| Formula | Symmetry | Case | Functional | Result | measured |
|---|---|---|---|---|---|
| MgCdPI | #156 | +0.5% (0001) biaxial strain | DFT (LDA) | mean atomic volume 29.5 A^3/atom | - |
| TiVSi4 | F222 | - | PET-OMat-S (machine-learned potential) | mean atomic volume 13.5 A^3/atom | - |
| Al3PAs2 | I-4m2 | - | PET-OMat-S (machine-learned potential) | E_f -0.52 eV per atom | - |
| Cr4ZnGeC2 | P-6m2 | - | SevenNet-l3i5 (machine-learned potential) | bulk modulus 150 GPa | - |
| HgP2 | #96 | - | PET-OMat-S (machine-learned potential) | C44 30.98 GPa; ν_H 0.277; speed of sound (longitudinal, polycrystalline) 3.871 km/s; shear sound speed (polycrystalline) 2.150 km/s; Θ_D (elastic) 247.7 K | - |
| AlN | #194 | - | r2SCAN+D3(BJ) | mean atomic volume 8.4 A^3/atom | AlN (P63mc): volume 10.43 Å³/atom (diffraction) |
| CsAsO2 | #194 | - | MACE-MPA-0 (machine-learned potential) | mean atomic volume 17.3 A^3/atom | - |
| ordered Hf0.5Zr0.5S2 | #14 | - | PET-OMAD-S (machine-learned potential) | E_f -1.50 eV per atom | - |
| ReNiBi | #216 | - | MACE-MPA-0 (machine-learned potential) | speed of sound (longitudinal, polycrystalline) 3.223 km/s; shear sound speed (polycrystalline) 1.010 km/s; Θ_D (elastic) 129.9 K | - |
| ordered PbSe0.5Te0.5 | #26 | -1.5% (100) biaxial strain | GFN1-xTB (tight binding) | strain energy E_s 2.117 meV per atom; avg. in-plane stress (+ = tension) -0.801 GPa | - |
| KAg7Mn2O6 | #12 | - | PBE+U | maximum local spin moment 3.840 μB | - |
| AlSiGeTaO8 | I-4m2 | -0.5% biaxial strain in the (001) plane | GLLB-SC | computed band gap 6.46 eV | - |